Computed values

Compound & Symmetry & Case & Theory & Cell volume per atom [Å³/atom] & experiment \\
\hline
SnGe6Pb & P3m1, No. 156 & - & DFT-r2SCAN & 26.3 & - \\
ordered In0.5Al0.5Sb & P-4m2, No. 115 & - & DFT-PBE & 33.1 & - \\
InGaZnO4 & R3m, No. 160 & - & PET-OMAD-S (machine-learned potential) & 11.7 & - \\
Fe3Co3PtNi5 & Pm, No. 6 & ε_[001] = +2.4%, uniaxial & EAM (force field) & 11.3 & - \\
Hf3S4Se2 & Cm, No. 8 & +0.5% biaxial strain parallel to (010) & PBE+D3(BJ) & 22.7 & - \\
In3BAs4 & Pm, No. 6 & - & DFT-PBE & 25.1 & - \\
ZrGeO4 & I-4m2, No. 119 & - & DFT (LDA) & 12.2 & ZrGeO4 (I41/a): volume 10.41 Å³/atom (diffraction) \\
YGa2 & P6/mmm & - & PET-MAD-S 1.6 (machine-learned potential) & 20.7 & volume 21.10 Å³/atom (diffraction) \\
TaZrC2 & P4/nmm & - & SevenNet-l3i5 (machine-learned potential) & 12.2 & - \\
ZnCu2 & I4/mmm, No. 139 & +2% biaxial strain parallel to (001) & revPBE & 13.1 & - \\
MgCd2SeTe2 & P3m1, No. 156 & ε_[1-100] = -1.6%, uniaxial & DFT-PBEsol & 31.4 & - \\
InAlAsSb & P3m1 & - & DFT-r2SCAN & 28.8 & - \\
FeCoNi2 & Pmm2, No. 25 & ε_[001] = -0.5%, uniaxial & DFT-PBE & 11.1 & - \\
ZrNi7Si8 & Cmmm, No. 65 & - & PET-OMat-S (machine-learned potential) & 12.2 & - \\
ZrNbO4 & R-3m, No. 166 & ε_[11-20] = -0.75%, uniaxial & DFT-PBEsol & 10.5 & - \\
WSSe & R3m, No. 160 & - & PET-OMat-S+D3(BJ) (machine-learned potential) & 18.7 & - \\